Computed values

When RhPt (space group P4/mmm) is calculated with vdW-DF-cx (remark: without LO-TO splitting), the highest Γ-point phonon frequency is 224 cm⁻¹.
We ran SevenNet-l3i5 (machine-learned potential) on calcium tungstate (space group I41/a) (-1.5% strain applied along the [001] axis) (remark: without LO-TO splitting) and found that its highest Γ-point phonon frequency is 851 cm⁻¹. Measurements on unstrained CaWO4 (I41/a) find a highest zone-centre phonon of 911 cm⁻¹ (room-temperature Raman scattering).
We ran r²SCAN+D3(BJ) on PtSnTe3S (space group P3m1) (-1% strain applied along the [11-20] axis) (remark: without LO-TO splitting) and found that its highest Γ-point phonon frequency is 253 cm⁻¹.
When YAu2Si2 (space group I4/mmm) (on the lattice of YFe2Si2) is calculated with r²SCAN (remark: without LO-TO splitting), the highest Γ-point phonon frequency is 712 cm⁻¹.
We ran GGA-PBEsol on defect chalcopyrite manganese thiogallate (under biaxial strain of -1.5% in the (001) plane) (remark: without LO-TO splitting) and found that its highest Γ-point phonon frequency is 359 cm⁻¹.
When NiCu4 (space group I4/m) (on the lattice of PdCu4) is calculated with EAM (force field) (remark: without LO-TO splitting), the highest Γ-point phonon frequency is 217 cm⁻¹.
When MgCdSi2P4 (space group I-4) (under biaxial strain of -1.2% in the (001) plane) is calculated with HSE06 (remark: without LO-TO splitting), the highest Γ-point phonon frequency is 495 cm⁻¹.
When Ti2InO (space group P63/mmc) is calculated with r²SCAN (remark: without LO-TO splitting), the highest Γ-point phonon frequency is 457 cm⁻¹.